First-principles data

Calculations on δ2-molybdenum mononitride with revTPSS yield a density of states N(E) averaged over approximately EF ± 0.2 eV of 0.819 states/eV per atom.

Calculations on wurtzite gallium nitride (space group P63mc) with GGA-PBEsol (remark: without LO-TO splitting) yield a highest Γ-point phonon frequency of 674 cm⁻¹. When it is measured, the highest zone-centre phonon is 692 cm⁻¹ (300 K, inelastic x-ray scattering).